DFT (r2SCAN) gives ordered Cd₀.₂Zn₀.₈Se [I4̄m2, tetragonal] a hole effective mass (harmonic mean over directions) of 0.287 m0. PET-OMat-S (machine-learned potential) gives Hg₃Se₅Sn₂ [I4/mmm, tetragonal] a single-crystal elastic constant C44 of 15.14 GPa, a Poisson's ratio νH in the Hill approximation of 0.341, a longitudinal sound velocity vl (polycrystalline) of 3.066 km s⁻¹, a transverse sound velocity vt of the polycrystalline aggregate of 1.505 km s⁻¹ and an elastic-constant Debye temperature TD of 170.4 K. PET-MAD-S 1.6 (machine-learned potential) gives PbZrO₃ (lead zirconate) [Amm2, orthorhombic] a volume per atom of 14.6 Å^3/atom. In the lab, it shows a volume of 14.36 Å³/atom (diffraction). DFT (r2SCAN) predicts that CdScPdNi [F-43m] (remark: without LO-TO splitting) has a maximum zone-center phonon frequency (no LO-TO splitting) of 219 1/cm. DFT-PBEsol gives ordered Hf₀.₂₅Zr₀.₇₅O₂ [I4̄2m, tetragonal] a volume per atom of 11.0 Å^3/atom. PBEsol+DMFT predicts that Fe₄GeP₃Sr₂ [Amm2, orthorhombic] (shear strain of +2.25% between the [100] and [010] directions) has a largest persistent d-electron local moment in the paramagnet of 0.247 Bohr magnetons, a largest equal-time local magnetic moment of any d shell of 1.707 Bohr magnetons and a quasi-particle mass in units of the bare band mass of 1.365. PET-OMat-S (machine-learned potential) predicts that Co₇Fe [Pmmm, orthorhombic] has a shear modulus (VRH average) of 86.61 GPa, a Young's modulus (Voigt–Reuss–Hill average) of 222.6 GPa, an E − E(Fm3̄m) of 5.26 meV per atom, a Poisson's ratio νH in the Hill approximation of 0.285, a longitudinal sound velocity vl (polycrystalline) of 5.704 km s⁻¹ and a transverse sound velocity vt of the polycrystalline aggregate of 3.127 km s⁻¹. MACE-MPA-0 (machine-learned potential) gives PbSnTe₄Zn₂ [C2/m, monoclinic] (remark: doubtful: it relaxed to a cell whose proportions differ from the given one's by over 8%) an E_f of -0.28 eV/atom. revTPSS predicts that CrNi2Rh [P4/mmm] has a DOS within ~0.2 eV of EF of 1.229 states/eV per atom, a Fermi-surface average of vF of 2.493 10⁵ m/s, a degree of spin polarisation around EF of 60.68 % and a maximum site-projected spin moment of 2.215 Bohr magnetons. DFT (r2SCAN) gives Ga5AlP2Sb4 [C2] a lattice constant a of 17.63 angstrom, a b of 5.921 angstrom, a c-axis length of 5.906 angstrom, a D_calc of 4.981 g/cc, an average distance from each atom to its closest neighbor of 2.475 angstrom and a β (conventional cell) of 90.03 degrees. PET-OMat-S+D3(BJ) (machine-learned potential) gives Br₂La₂Sn [R3̄m, rhombohedral] (+2% equibiaxial strain in (0001), other strain components zero) an E(ε) − E(0) of 5.557 meV per atom and a half-trace of the in-plane stress tensor (compression negative) of 1.245 GPa. DFT (r2SCAN) gives hcp cadmium (under 4.5 GPa pressure) a calculated band-gap energy of 0.00 eV. When Cd (P63/mmc) at ambient pressure is measured, the band gap is 0 eV (a metal, no gap).